{"formula": "tetragonal CaO6Sn2Sr", "sg": "I-42m, #121", "xc": "SevenNet-l3i5 (machine-learned potential)", "volume [Å³/atom]": 13.4}
{"formula": "trigonal Al6As8BGa", "sg": "P3m1, #156", "xc": "MACE-MPA-0 (machine-learned potential)", "volume [Å³/atom]": 22.5}
{"formula": "fluorite-type PtSn2", "xc": "PET-OMAD-S (machine-learned potential)", "volume [Å³/atom]": 22.4, "experimental value": "volume = 22.19 Å³/atom (diffraction)"}
{"formula": "tetragonal GeO8SiTaY", "sg": "I-4m2, #119", "xc": "MACE-MPA-0 (machine-learned potential)", "volume [Å³/atom]": 11.9}